First-principles data

compound & symmetry & case & theory & atomic volume [Å³/atom] & lab value \\
\hline
bcc Ta & - & - & GGA-PBEsol & 17.7 & volume = 18.06 Å³/atom (diffraction) \\
In$_{2}$Li$_{3}$ & R$\bar{3}$m & - & PET-OMAD-S (machine-learned potential) & 18.4 & volume = 19.18 Å³/atom (diffraction) \\
cubic SrF2 & Fm-3m & - & GGA-PBE & 16.8 & volume = 15.54 Å³/atom (diffraction) \\
cubic AlAs & - & under biaxial strain of +0.75% in the (110) plane & r²SCAN+D3(BJ) & 22.8 & unstrained AlAs (F-43m): volume = 22.67 Å³/atom (diffraction) \\
TiAgPtRu & F$\bar{4}$3m & - & r²SCAN & 15.3 & - \\
K$_{2}$S & Fm$\bar{3}$m & - & GGA-PBEsol & 33.0 & volume = 33.65 Å³/atom (diffraction) \\
ScInN2 & R3m & at 5 GPa & GGA-PBEsol & 14.4 & - \\
K3AuO & Pm-3m & - & MACE-MPA-0 (machine-learned potential) & 29.3 & volume = 28.78 Å³/atom (diffraction) \\